First-principles data

- TaNbN2 in #123: DFT (PBE) atomic volume 10.7 Å^3/atom
- γ-Si3N4 in Fd-3m: DFT (PBEsol) atomic volume 8.3 Å^3/atom; vs measured: Si3N4 (P63/m): volume 10.39 Å³/atom (200 K, diffraction)
- Y6GaC2Pb in P4/mmm: DFT-LDA atomic volume 21.9 Å^3/atom
- B2 CoFe, at a pressure of 15 GPa: SevenNet-l3i5 (machine-learned potential) atomic volume 9.9 Å^3/atom; vs measured: CoFe (Pm-3m) at ambient pressure: volume 11.66 Å³/atom (diffraction)
- Al2PAs in #31: PET-OMAD-S (machine-learned potential) atomic volume 21.6 Å^3/atom
- CoPd3Ni2 in C2/m, -1.5% uniaxial strain along [001]: DFT-LDA atomic volume 12.3 Å^3/atom
- L10 iron palladium in #123: DFT (PBE) atomic volume 13.8 Å^3/atom
- rock-salt GeS in Fm-3m: DFT (PBEsol) atomic volume 19.0 Å^3/atom; vs measured: GeS (Pnma): volume 20.54 Å³/atom (diffraction)